Simulation summary

crystal & case & measured & functional & volume [Å³ per atom] \\
\hline
tetragonal rutile tin dioxide & -1% (110) biaxial strain & unstrained SnO2 (P42/mnm): volume 11.92 Å³/atom (diffraction) & PET-OMat-S+D3(BJ) (machine-learned potential) & 12 \\